[PET-MAD-S 1.6 (machine-learned potential)] Al4As3In2PSb2 [#5]: volume per atom = 26.2 Å3/atom
[r²SCAN] CsLiNaS4Ta [#82], at 4 GPa: volume change = -11.62 %
[r²SCAN] Fe2Ge3Mn [#65] (remark: without LO-TO splitting): top zone-centre optical mode = 314 cm^-1
[HISS] A15 GeV3, +1.2% uniaxial strain along [110]: density of electronic states g(E) within roughly 0.2 eV on either side of the Fermi level = 0.750 states/eV per atom, strain energy Es = 0.707 meV/atom, uniaxial stress (+ tensile, − compressive) = 1.801 GPa
[revPBE0] MoO12Tl6 [#148]: calculated Eg (direct) = 2.214 eV
[HSE06] Au3Ni [#123]: E_form = 0.09 eV per atom
[HSE06] InV3 [#223]: density of electronic states g(E) within roughly 0.2 eV on either side of the Fermi level = 1.271 states/eV per atom
[r²SCAN+SOC] MnNiSi4 [#123]: calculated bandgap = 0.00 eV
[r²SCAN] CuRhTi4 [#123]: E_form = -0.39 eV per atom
[PBEsol] TaIrPtZn [I-4m2]: Debye temperature from elastic constants = 313.2 K
[r²SCAN] B2V [#166], -1.6% uniaxial strain along [0001]: frequency of the lowest Γ-point optical mode (negative values denote imaginary frequencies) = 295.4 cm^-1
[BLYP] ordered Sn0.25Ge1.75C [#156]: E_form = 0.64 eV per atom
[LDA] Hf3ZrCN3 [Pmmm]: volume per atom = 11.5 Å3/atom
[HISS] AgIn3La2 [#156], at 3 GPa: density of electronic states g(E) within roughly 0.2 eV on either side of the Fermi level = 0.125 states/eV per atom
[PBEsol] As3GeMg2PPb [#1], on the lattice of Mg2SnPbPAs3: calculated bandgap = 0.19 eV
[r²SCAN+rVV10] S4Se2TiV2 [#164]: E_form = -1.19 eV per atom
[LDA] S3SeSnV [#6] (remark: doubtful: it relaxed to a cell whose proportions differ from the given one's by over 8%): density of electronic states g(E) within roughly 0.2 eV on either side of the Fermi level = 0.560 states/eV per atom, largest local magnetic moment (spin contribution) = 0.000 μB
[PBEsol] AsGaInN [#160], -3% biaxial strain in the (0001) plane, other dimensions held: strain energy Es = 20.94 meV/atom, average in-plane normal stress (+ tensile, − compressive) = -6.252 GPa
[r²SCAN] BSi [#160], on the lattice of AlB: ab-plane ρ × λ = 6.683 10⁻¹⁶ Ω m², ρλ along the c-axis = 5.739 10⁻¹⁶ Ω m²
[HSE06] Ni5SbSn [#123] (remark: without LO-TO splitting): top zone-centre optical mode = 261 cm^-1
[r²SCAN] AlAsGaIn2P3 [#8]: frequency of the lowest Γ-point optical mode (negative values denote imaginary frequencies) = 67.64 cm^-1, mean high-frequency relative permittivity = 9.384, long-wavelength index of refraction (isotropic average) = 3.063
[HSE06] Li3O4Ta [#121]: calculated bandgap = 6.96 eV; vs measured: Li3O4Ta (alloy, Fm-3m): band gap 4.65 eV
[PET-OMat-S (machine-learned potential)] P2SrZn2 [#139]: K0 = 55 GPa
[r²SCAN] Cu6In3Nb2Ta [#65]: frequency of the lowest Γ-point optical mode (negative values denote imaginary frequencies) = 48.55 cm^-1